DFT results

With r2SCAN meta-GGA, we obtain for LiSr₂AlAs₂Se (#10) a bulk modulus of 49 GPa.
Calculations on Mo₂Te₃Se (#187) with r²SCAN+rVV10 yield a bulk modulus of 42 GPa.
With r2SCAN meta-GGA, we obtain for Na₂Ru₂O₇ (#46) a bulk modulus of 128 GPa.
Calculations on LiGeSi₃As₄ (#10) with r²SCAN+rVV10 yield a bulk modulus of 36 GPa.
With r2SCAN meta-GGA, we obtain for LiY₇Ir₁₆O₄₈ (#157) a bulk modulus of 145 GPa.
Calculations on NaCl-type thorium mononitride with DFT (PBEsol) yield a bulk modulus of 193 GPa. Measurements on it find a bulk modulus of 175 GPa (NaCl-type, synchrotron XRD).
With DFT (PBEsol), we obtain for Cu(HSO₄)₂ (copper(II) bisulfate) (#14) a bulk modulus of 28 GPa.
With r²SCAN+U+rVV10, we obtain for K4W3Mo3O20 (P21/m) a bulk modulus of 34 GPa.
Calculations on Cu (copper) (#225) with r2SCAN meta-GGA yield a bulk modulus of 163 GPa. Measurements on it find a bulk modulus of 137 GPa (fcc, 298 K).
Calculations on Na₃(OH)Te (#160) with r²SCAN+rVV10 yield a bulk modulus of 31 GPa.
Calculations on MnIn₁₄GeTe₈Se₁₆ (#1) with r²SCAN+rVV10 yield a bulk modulus of 18 GPa.
With r2SCAN meta-GGA, we obtain for TiNbTc (#156) a bulk modulus of 190 GPa.
With DFT (PBEsol), we obtain for Th3Pd20Ge6 (Fm-3m) a bulk modulus of 171 GPa.
Calculations on needle-like strontium hafnium selenide (#62) with r2SCAN meta-GGA yield a bulk modulus of 64 GPa.
Calculations on KGa₂Mo₆N₉ (#188) with r2SCAN meta-GGA yield a bulk modulus of 172 GPa.
Calculations on orpiment (As2S3) (P21/c) with r²SCAN+rVV10 yield a bulk modulus of 21 GPa. In the lab, it shows a bulk modulus of 13.3 GPa (monoclinic alpha (orpiment), 300 K, high-pressure powder XRD).
Calculations on Si₆O₅(PO₄)₅ (#1) with r2SCAN meta-GGA yield a bulk modulus of 83 GPa.
With DFT (PBEsol), we obtain for CaBe₅ (#191) a bulk modulus of 85 GPa.
Calculations on Na₄BC₁₁(BH₄)₂ (#5) with r²SCAN+rVV10 yield a bulk modulus of 85 GPa.
With r2SCAN meta-GGA, we obtain for CuBe₃AlO₅ (#160) a bulk modulus of 208 GPa.
With r²SCAN+rVV10, we obtain for GeOsSe (#31) a bulk modulus of 159 GPa.
Calculations on Cs₄NbSbS₃ (#160) with r²SCAN+rVV10 yield a bulk modulus of 15 GPa.
Calculations on LaAc₂GaN₃ (#36) with r2SCAN meta-GGA yield a bulk modulus of 99 GPa.
Calculations on ErScBi₂ (#164) with r²SCAN+rVV10 yield a bulk modulus of 63 GPa.
With r²SCAN+rVV10, we obtain for BaPbSnTeSe₂ (#156) a bulk modulus of 46 GPa.
With r2SCAN meta-GGA, we obtain for CdGeN₂ (cadmium germanium nitride) (#122) a bulk modulus of 163 GPa.
Calculations on Zr₄CN₃ (#221) with r2SCAN meta-GGA yield a bulk modulus of 256 GPa.
With r²SCAN+rVV10, we obtain for Mg2SeS (R-3m) a bulk modulus of 74 GPa.
Calculations on Ba6Sn7S20 (C2/c) with r²SCAN+rVV10 yield a bulk modulus of 36 GPa.
With r²SCAN+rVV10, we obtain for SiHSeF (#6) a bulk modulus of 16 GPa.
Calculations on KThPt₄ (#216) with r2SCAN meta-GGA yield a bulk modulus of 158 GPa.
With r²SCAN+rVV10, we obtain for Ba₃ScRuAsO₄ (#129) a bulk modulus of 94 GPa.